{"formula": "LaAu2Sn2", "sg": "I4/mmm, No. 139", "case": "fixed LaAu2Ge2 cell", "xc": "r²SCAN", "remark": "without LO-TO splitting", "highest-frequency Γ mode without LO–TO splitting [cm-1]": 274}
{"formula": "NaCuHgSiS4", "sg": "I-4, No. 82", "xc": "HSE06", "formation energy from the elements [eV/atom]": -0.68}
{"formula": "Ti2Ni2InBi", "sg": "I-42d", "xc": "HSE06", "formation energy from the elements [eV/atom]": -0.39}
{"formula": "CdHg3Te4", "sg": "I-42m", "case": "+4.5% shear strain between [001] and [110]", "xc": "r²SCAN", "average distance from each atom to its closest neighbor [Å]": 2.835, "shortest Cd nearest-neighbour distance [Å]": 2.829, "maximum distance from Cd to its first-shell neighbors [Å]": 2.854}
{"formula": "Zr4AuIn3", "sg": "P4/mmm, No. 123", "xc": "r²SCAN", "electron-phonon resistivity at 300 K [μΩ cm]": 25.2}
{"formula": "Si-III", "case": "uniaxial [111] strain of +2.4%, laterally clamped", "xc": "r²SCAN", "average distance from each atom to its closest neighbor [Å]": 2.324, "shortest Si nearest-neighbour distance [Å]": 2.322, "maximum distance from Si to its first-shell neighbors [Å]": 2.423}
{"formula": "CsK2InCl6", "sg": "R3, No. 146", "case": "(0001) plane strained biaxially by +2%, remaining dimensions unchanged", "xc": "LAK", "computed min. direct gap [eV]": 4.603}
{"formula": "Rb4AuI3", "sg": "Cmmm, No. 65", "xc": "MACE-MPA-0 (machine-learned potential)", "remark": "without LO-TO splitting", "highest-frequency Γ mode without LO–TO splitting [cm-1]": 81}
{"formula": "ZnInAsS", "sg": "R3m, No. 160", "xc": "PET-OMAD-S (machine-learned potential)", "elastic stiffness coefficient c44 [GPa]": 22.43, "Poisson's ratio from the Hill-averaged bulk and shear moduli": 0.306, "polycrystalline P-wave velocity [km/s]": 4.348, "transverse wave speed c_T in a polycrystalline solid [km/s]": 2.297, "elastic Debye temperature θ_D [K]": 265.2}
{"formula": "Sr2AlNbO6", "sg": "I4/m, No. 87", "case": "+2.4% uniaxial deformation along [110]", "xc": "PBEsol", "computed min. direct gap [eV]": 2.961}
{"formula": "CdBe3STe3", "sg": "R3m, No. 160", "xc": "r²SCAN", "effective mass of electrons [m₀]": 0.29}
{"formula": "MnGa4", "sg": "Im-3m, No. 229", "case": "+1% biaxial strain parallel to (001)", "xc": "r²SCAN", "DOS within ~0.4 eV of E_F [states/eV per atom]": 0.249, "maximum phonon frequency at Γ (simulation cell) [cm-1]": 332.4, "largest atomic spin magnetic moment [Bohr magnetons]": 2.046, "strain-induced change in total energy [meV/atom]": 1.898, "average in-plane normal stress (+ tensile, − compressive) [GPa]": 1.733, "experiment": "unstrained MnGa4 (cubic PtHg4 type, Im-3m): ordered moment = 0.8 μB (for Mn, 1.5 K, neutron powder diffraction)"}
{"formula": "Sr2Ta2O7", "sg": "C2/m", "xc": "HSE06+BSE", "E_b (lowest direct exciton) [eV]": 1.643, "energy of the lowest optically active exciton [eV]": 4.684, "BSE refractive index at 589 nm": 1.894}
{"formula": "Sc2SnSe3S", "sg": "Cm, No. 8", "xc": "HSE06", "formation energy from the elements [eV/atom]": -1.52}
{"formula": "CaAsO2Cl", "sg": "P2_1/m, No. 11", "xc": "PBEsol", "formation energy from the elements [eV/atom]": -2.06}
{"formula": "TiNi2Ga", "sg": "P4/mmm, No. 123", "xc": "PBEsol", "DOS within ~0.2 eV of E_F [states/eV per atom]": 0.809, "average band velocity magnitude at E_F [10⁵ m/s]": 2.652, "isotropic shear modulus μ (Hill approximation) [GPa]": 53.59, "Young's modulus (Voigt–Reuss–Hill average) [GPa]": 145.6, "elastic stiffness coefficient c11 [GPa]": 205.1, "elastic stiffness coefficient c12 [GPa]": 162.1}
{"formula": "Sr2PtO4", "sg": "Cmmm, No. 65", "xc": "PBEsol", "bulk modulus B [GPa]": 97}
{"formula": "Na3In3SeS5", "sg": "P31m, No. 157", "xc": "PBEsol", "mean atomic volume [Å³ per atom]": 21.4}
{"formula": "Co3PtN", "sg": "Pm-3m, No. 221", "case": "-1% biaxial strain parallel to (001)", "xc": "r²SCAN", "lowest ω_opt(Γ) (< 0 if imaginary) [cm-1]": 123.9}
{"formula": "CdIn2SiAs3P", "sg": "Cm", "xc": "r2SCAN+rVV10", "mean atomic volume [Å³ per atom]": 25.2}
{"formula": "Cd2AlBiO6", "sg": "R3, No. 146", "xc": "r²SCAN", "effective mass of electrons [m₀]": 0.20}
{"formula": "TiNbCN", "sg": "P2_1/m, No. 11", "xc": "PBEsol", "remark": "without LO-TO splitting", "highest-frequency Γ mode without LO–TO splitting [cm-1]": 679}
{"formula": "Mg2ZnN2", "sg": "I4/mmm", "case": "+2% uniaxial strain along [100], other dimensions held", "xc": "HSE06", "computed min. direct gap [eV]": 1.354}
{"formula": "NaDyS2", "sg": "R-3m, No. 166", "xc": "r²SCAN", "DOS within ~0.2 eV of E_F [states/eV per atom]": 1.081, "average band velocity magnitude at E_F [10⁵ m/s]": 0.635, "near-E_F spin polarization [%]": -100, "largest atomic spin magnetic moment [Bohr magnetons]": 4.883}